Simulation summary

Compound & Space group & System & Method & Result & measured \\
\hline
MoWTe$_4$ & - & freestanding sheet, +1.2% in-plane biaxial strain & Stillinger-Weber (force field) & energy difference ΔE with respect to the unstrained lattice 3.403 meV atom⁻¹; average in-plane stress (tensile positive) 1.202 N/m & - \\
tetragonal Zr$_2$HfSr$_3$O$_9$ & No. 123 & - & rev-vdW-DF2 & theoretical band gap E$_g$ 3.4 eV & - \\
trigonal AlAuSe$_2$ & No. 156 & - & PBEsol & density of states within about 0.2 eV of the Fermi energy 0.255 states/eV per atom; ⟨v$_F$⟩ 2.472 10⁵ m/s & - \\
orthorhombic lanthanum indium oxide & No. 62 & - & PBE & lattice constant a 6.011 angstrom; lattice parameter b 8.347 angstrom; c 5.770 angstrom; density 6.923 g cm⁻³; ⟨d$_{NN}$⟩ 2.232 angstrom & a = 5.932, b = 8.214, c = 5.718 Å (powder XRD, on the paper's own axes) \\
KScZr2O6 & Amm2 & - & MACE-MPA-0 (machine-learned potential) & cell volume per atom 15 Å³ per atom & - \\
trigonal V$_3$ZnLi$_2$O$_8$ & No. 159 & - & r²SCAN & max. atomic spin moment m$_s$ 1.010 Bohr magnetons & - \\
orthorhombic Pd$_4$PtCo$_4$Fe$_3$ & No. 25 & - & vdW-DF-C09 & magnetic moment 1.4 μB per atom & - \\
rhombohedral Hg$_5$Se$_2$Te$_3$ & No. 166 & - & LDA & ΔE$_f$ -0.1 eV atom⁻¹ & - \\